With PET-OMAD-S (machine-learned potential), we obtain for PbN3I (P2_1/m) an incompressibility of 30 GPa.

With rMS-RPBEl, we obtain for MoAs2 (Cmc2_1) (P = 12 GPa) a cell volume per atom of 15.8 Å^3/atom. Measurements on MoAs2 (C2) at ambient pressure find a volume of 16.77 Å³/atom (diffraction).

With vdW-DF2, we obtain for ZnSr3 (P4/mmm) a cell volume per atom of 42.9 Å^3/atom.

With DFT (LDA), we obtain for ordered YSc0.5Al0.5N2 (C2/m) a cell volume per atom of 11.8 Å^3/atom.

With DFT-r2SCAN, we obtain for Al2Mo2Ti (P4/mbm) ((110) in-plane biaxial strain of -3.6%) an out-of-plane strain ε⊥ for the (110) orientation of 2.326 %.

With DFT-r2SCAN, we obtain for Fe3Pb (P63/mmc) (on the lattice of Fe3Sn) a DOS near EF (about ±0.2 eV) of 0.524 states/eV per atom, a near-EF spin polarization of -32.54 % and a largest on-site spin moment of 2.717 μB.

With DFT-HSE06, we obtain for BiBa2KO5 (Immm) ((010) in-plane biaxial strain of -1%) a cell volume per atom of 18.4 Å^3/atom.

With DFT-PBEsol, we obtain for Nd2InGa (P4/mmm) a ΔHf of -0.54 eV per atom.

Calculations on Ga2In2NSb3 (R-3m) with DFT-r2SCAN yield a ΔHf of 0.22 eV per atom.

Calculations on C6Cl8O4 (P-1) (P = 3 GPa) with rVV10 yield a cell volume per atom of 15.7 Å^3/atom.

Calculations on SrPdCuZn (R3m) with vdW-DF-cx (remark: doubtful: it includes the strain energy of another functional's geometry) yield a ΔHf of -0.36 eV per atom.

With PET-OMAD-S (machine-learned potential), we obtain for AlNb2 (I4/mmm) a cell volume per atom of 17.1 Å^3/atom.

With SG4, we obtain for V2Ru4ZnSi (P4/nmm) (+1.5% biaxial strain in the (100) plane) a calculated band gap Eg of 0.00 eV.

Calculations on BiCuAu2O4 (P1) with DFT-PBEsol yield a crystal density of 9.536 g/cm^3, a mean nearest-neighbour (NN) spacing of 1.937 angstrom, a unit-cell edge length a of 4.393 angstrom, a length of lattice vector b of 5.761 angstrom, a lattice parameter c of 6.000 angstrom and an average nearest-neighbor distance at the 4-coordinate Bi site of 2.288 angstrom.

With DFT-PBEsol, we obtain for Cd2ZnFe3 (P4/mmm) (remark: without LO-TO splitting) a highest optical phonon frequency at Γ of 259 cm-1.

With WC, we obtain for wurtzite ZnTe a calculated lowest direct bandgap of 1.274 eV. In experiments on ZnTe (P63mc), the band gap is 2.3 eV (nanostructure, micro-photoluminescence of single nanowires at room temperature).

With DFT-PBEsol, we obtain for Ba2WO5 (Pnma) (+1.5% shear strain between [001] and [100]) (remark: doubtful) a conduction-band effective mass of 1.17 m₀.

Calculations on Cd5SeTe4 (I-4m2) with Stillinger-Weber (force field) yield a Hill-averaged shear modulus GH of 21.51 GPa, a Young's modulus (Voigt–Reuss–Hill average) of 55.60 GPa, an elastic constant C11 of 75.19 GPa, an elastic constant C12 of 25.02 GPa, an elastic constant C13 of 33.39 GPa and an elastic constant C33 of 67.29 GPa.

Calculations on ordered Cd0.5Zn0.5SnO2 (Imm2) (with the lattice vectors of MgSn2ZnO4) with evGW0@r2SCAN yield a calculated lowest direct bandgap of 1.987 eV.

Calculations on TiV4W (F-43m) with HSEsol yield a DOS near EF (about ±0.2 eV) of 1.233 states/eV per atom.

Calculations on LiHfPtGa (F-43m) with MACE-MPA-0 (machine-learned potential) yield a lowest Γ-point phonon frequency excluding acoustic modes (imaginary reported as negative) of 147.1 cm-1.

Calculations on ordered Hg0.75Zn0.25S0.25Te0.75 (R3m) with MACE-MPA-0 (machine-learned potential) yield a ΔHf of -0.23 eV per atom.

Calculations on YScAl2N4 (I-4m2) with DFT-HSE06 yield a ΔHf of -1.44 eV per atom.

With DFT-r2SCAN, we obtain for TaMo3 (Immm) (-2% uniaxial strain along [001]) a d_max from Ta to its first coordination shell of 2.782 angstrom and an average transverse strain of 0.663 %.